Calculated properties

GdTl3I6 (space group P21/c, No. 14) by an estimate of Ce³⁺'s light (PBEsol ΔSCF and a learned potential's force constants, scaled to measurement) → estimated photon energy of 5d → 4f emission from trivalent cerium 3.12 eV
Gd2GeB2O8 (space group Pbcn, No. 60) by an estimate of Ce³⁺'s light (r2SCAN+U ΔSCF and a learned potential's force constants, scaled to measurement) → estimated photon energy of 5d → 4f emission from trivalent cerium 3.41 eV
CdBaCl4 (space group P4/nbm, No. 125) by an estimate of Ce³⁺'s light (r2SCAN+U ΔSCF and a learned potential's force constants, scaled to measurement) → estimated photon energy of 5d → 4f emission from trivalent cerium 3.64 eV
calcite CaCO3 by an estimate of Ce³⁺'s light (r2SCAN+U ΔSCF and a learned potential's force constants, scaled to measurement) → estimated photon energy of 5d → 4f emission from trivalent cerium 3.58 eV
Ba2Si5N8 (space group Pmn21, No. 31) by an estimate of Ce³⁺'s light (PBEsol ΔSCF and a learned potential's force constants, scaled to measurement) → estimated photon energy of 5d → 4f emission from trivalent cerium 2.73 eV
double perovskite YBa2SbO6 by an estimate of Ce³⁺'s light (PBEsol ΔSCF and a learned potential's force constants, scaled to measurement) → estimated photon energy of 5d → 4f emission from trivalent cerium 3.17 eV
Sr2ZnO3 (space group C2/c) by an estimate of Ce³⁺'s light (PBEsol ΔSCF and a learned potential's force constants, scaled to measurement) → estimated photon energy of 5d → 4f emission from trivalent cerium 2.61 eV
GaGd3O6 (space group Cmc21, No. 36) by an estimate of Ce³⁺'s light (r2SCAN+U ΔSCF and a learned potential's force constants, scaled to measurement) → estimated photon energy of 5d → 4f emission from trivalent cerium 2.54 eV